With GFN1-xTB (tight binding), we obtain for rock-salt PbSe [Fm-3m] (-0.8% biaxial strain in the (001) plane) a volume per atom of 25.6 Å3/atom. As measured, unstrained PbSe (Fm-3m) has a volume of 28.45 Å³/atom (120 K, diffraction).